HSEsol predicts that BaTi5O11 in P21/c has a volume of 12 Å³ per atom. Measurements on it find a volume of 11.77 Å³/atom (diffraction).
revTPSS gives Pb3B3O10N in Pnma, orthorhombic a volume of 14 Å³ per atom. Experiment gives Pb3B3O10N (Pnma) a volume of 13.46 Å³/atom (293 K, diffraction).
PBEsol gives α-V2O5 in Pmmn a volume of 13 Å³ per atom. In experiments on it, the volume is 12.65 Å³/atom (diffraction).
PBEsol gives NaV2O4 in C2/c a volume of 11 Å³ per atom. In the lab, it shows a volume of 11.58 Å³/atom (293 K, diffraction).
PET-MAD (a learned potential that was trained on r²SCAN), at its own relaxed structure and not DFT's predicts that CsCl-type AgSc has a volume of 20 Å³ per atom. Measurements on it find a volume of 19.86 Å³/atom (diffraction).
rev-vdW-DF2 predicts that Sn7Ru3 in Im-3m, cubic has a volume of 21 Å³ per atom. Measurements on Sn7Ru3 (Im-3m) find a volume of 20.46 Å³/atom (293 K, diffraction).
PBEsol predicts that hcp gadolinium has a volume of 31 Å³ per atom. Experiment gives it a volume of 33.10 Å³/atom (diffraction).
PBE gives K2Hg3Sn2S8 in Aea2 a volume of 30 Å³ per atom. In the lab, it shows a volume of 27.20 Å³/atom (293 K, diffraction).
PBE predicts that scheelite-type strontium molybdate has a volume of 15 Å³ per atom. Measurements on it find a volume of 14.55 Å³/atom (diffraction).
PBE gives hexagonal close-packed technetium a volume of 14 Å³ per atom. Measurements on Tc (P63/mmc) find a volume of 14.30 Å³/atom (diffraction).
rVV10 gives B2 IrY in Pm-3m, cubic a volume of 21 Å³ per atom. As measured, it has a volume of 19.65 Å³/atom (diffraction).
revPBE predicts that rock salt indium monotelluride has a volume of 32 Å³ per atom. When it is measured, the volume is 29.22 Å³/atom (diffraction).
r²SCAN+D4 predicts that cerium sesquioxide in P-3m1, trigonal has a volume of 16 Å³ per atom. Experimentally, Ce2O3 (P321) has a volume of 15.80 Å³/atom (diffraction).
RPBE gives foordite tin niobate a volume of 14 Å³ per atom. Experiment gives it a volume of 12.87 Å³/atom (diffraction).
r²SCAN0 predicts that Cu3Ba2O4Cl2 in I4/mmm, tetragonal has a volume of 19 Å³ per atom. Experiment gives Cu3Ba2O4Cl2 (I4/mmm) a volume of 19.10 Å³/atom (diffraction).
rev-vdW-DF2 gives B2 CoHf a volume of 15 Å³ per atom. Experiment gives it a volume of 15.84 Å³/atom (diffraction).